* tetragonal YOF in P4/nmm, No. 129: r2SCAN meta-GGA volume 11.6 Å³ per atom; vs measured: YOF (R-3m): volume 13.10 Å³/atom (diffraction)
* Y4SeO2 in R-3m: HSE06 hybrid DFT computed bandgap energy 0.00 eV
* orthorhombic CaCdCu4O6 in Pmm2, No. 25, +1% biaxial strain parallel to (001), zero out-of-plane strain: revTPSS density of states within about 0.4 eV of the Fermi energy 0.296 states/eV per atom
* β-Li3PO4 in Pmn2_1, No. 31, uniaxially strained by -3% along [100]: DFT (PBEsol) volume 9.5 Å³ per atom; vs measured: unstrained Li3PO4 (Pmn21): volume 9.72 Å³/atom (diffraction)
* tetragonal Cs2CrF2I4 in I4/mmm, No. 139: DFT (PBEsol) density of states within about 0.2 eV of the Fermi energy 0.942 states/eV per atom, near-E_F spin polarization 71.97 %, highest spin moment of any atom 2.325 Bohr magnetons
* rhombohedral ZrNbO4 in R-3m, No. 166, uniaxially strained by +1% along [0001]: WC density of states within about 0.2 eV of the Fermi energy 1.045 states/eV per atom
* tetragonal PtCu2Al3 in P4/mmm, No. 123: r2SCAN meta-GGA ρ 8.261 g cm⁻³, mean nearest-neighbor separation 2.595 Å, cell parameter a 3.098 Å, unit-cell parameter c 8.441 Å, ⟨d_NN⟩ (Pt site, 10-fold coordination) 2.675 Å
* cubic Ag4ZnCdO8 in F-43m, No. 216, keeping the Cu4ZnCdO8 lattice: v2-sregTM (remark: doubtful: the cells may be in different spin or electronic states, so their differences needn't come from the stated change) computed bandgap energy 0.00 eV
* S in C2/c, +1.5% biaxial strain in the (100) plane: rev-vdW-DF2 volume 25.3 Å³ per atom; vs measured: unstrained S (Fddd): volume 26.15 Å³/atom (293 K, diffraction)
* cubic UCoSb in F-43m, No. 216: DFT-LDA (remark: doubtful: the cell isn't fully relaxed) density of states within about 0.2 eV of the Fermi energy 2.108 states/eV per atom, average Fermi velocity 0.805 10⁵ m/s, near-E_F spin polarization 63.74 %, highest spin moment of any atom 1.746 Bohr magnetons
* orthorhombic ScRh4Al3 in Pmmm, No. 47: WC density of states within about 0.2 eV of the Fermi energy 0.283 states/eV per atom
* tetragonal CdRuNi2C in P4/mmm, No. 123, uniaxially strained by +4.5% along [100]: MACE-MPA-0 (machine-learned potential) E(ε) − E(0) 11.44 meV/atom, uniaxial stress (+ tensile, − compressive) 6.426 GPa
* orthorhombic Ga2STe2 in Imm2, No. 44: HSE06 hybrid DFT computed bandgap energy 2.42 eV
* AlGa3S4Br4 in Cm: HSE06+D3 (remark: doubtful) harmonic average of the effective mass of holes over crystal directions 1.240 m₀
* tetragonal AgCa2AlTe4 in I-42m, No. 121: MACE-MPA-0 (machine-learned potential) bulk modulus B 32 GPa
* trigonal Na2SnF6 in P-31m, No. 162: DD-r2SCANH computed minimum direct band gap 11.66 eV
* rhombohedral Be2Zn5S7 in R3m, No. 160: HSE06 hybrid DFT electron effective mass m* 0.27 m₀
* Nb6MgPd3 in Amm2: DFT (PBEsol) θ_D from elastic constants 330.8 K
* cubic Ba2AlBiO6 in Fm-3m, No. 225: B3PW91 computed bandgap energy 1.66 eV
* monoclinic ordered Hf0.25Zr0.75O2 in C2/m, No. 12: revTPSS (remark: doubtful: it includes the strain energy of another functional's geometry) formation energy -3.42 eV/atom
* SrCaZnP2 in Cmc21: r2SCAN meta-GGA harmonic average of the effective mass of holes over crystal directions 0.379 m₀
* Al3Se3S in R-3m: HSE06 hybrid DFT volume 20.5 Å³ per atom
* tetragonal ordered InP0.875Sb0.125 in P-4m2, No. 115, keeping the In8As7Sb lattice: DFT-LDA computed bandgap energy 0.00 eV
* tetragonal Ag3AlS4 in I-42m, No. 121: DFT (PBEsol) density of states within about 0.2 eV of the Fermi energy 0.709 states/eV per atom
* tetragonal Ni12AlP3 in P4/mmm, No. 123: PBEsol+DMFT largest long-lived d-shell local moment in the paramagnetic state 0.089 Bohr magnetons, largest equal-time local magnetic moment of any d shell 1.014 Bohr magnetons, QP mass enhancement 1.433
* trigonal WMo3Se3Te5 in P3m1, No. 156: HSE03 computed bandgap energy 0.42 eV
* tetragonal SrCu2Se4 in I4_1/a, No. 88, +1.2% equibiaxial strain in (001): r2SCAN meta-GGA volume 24.8 Å³ per atom
* tetragonal CSe2 in P4_2/mnm, No. 136: vdW-DF-cx (remark: doubtful) harmonic average of the effective mass of holes over crystal directions 0.979 m₀
* rhombohedral CaCdC2O6 in R-3, No. 148: DFT (PBEsol) lowest zone-center optical phonon frequency (negative if imaginary) 95.75 cm⁻¹, average ε_∞ 3.095, long-wavelength index of refraction (isotropic average) 1.759, linear birefringence (e-ray index minus o-ray index) -0.227
* orthorhombic Ag7In in Pmmm, No. 47, keeping the Ag7Al lattice: r2SCAN meta-GGA mean nearest-neighbor separation 2.853 Å, ⟨d_NN⟩ (In site, 12-fold coordination) 2.911 Å
* orthorhombic PtAgCuAl in Pmmm, No. 47: PET-OMat-S (machine-learned potential) lowest zone-center optical phonon frequency (negative if imaginary) 80.05 cm⁻¹
* orthorhombic Sr4Al5Cd in Amm2, No. 38: SevenNet-0 (machine-learned potential) (remark: doubtful: it relaxed to a cell whose proportions differ from the given one's by over 8%) polycrystalline shear modulus in the Voigt-Reuss-Hill approximation 11.29 GPa, aggregate Young's modulus Y (VRH) 30.31 GPa, ν_H 0.342, v_L (polycrystal) 3.846 km/s, shear sound speed (polycrystalline) 1.883 km/s, θ_D from elastic constants 200.1 K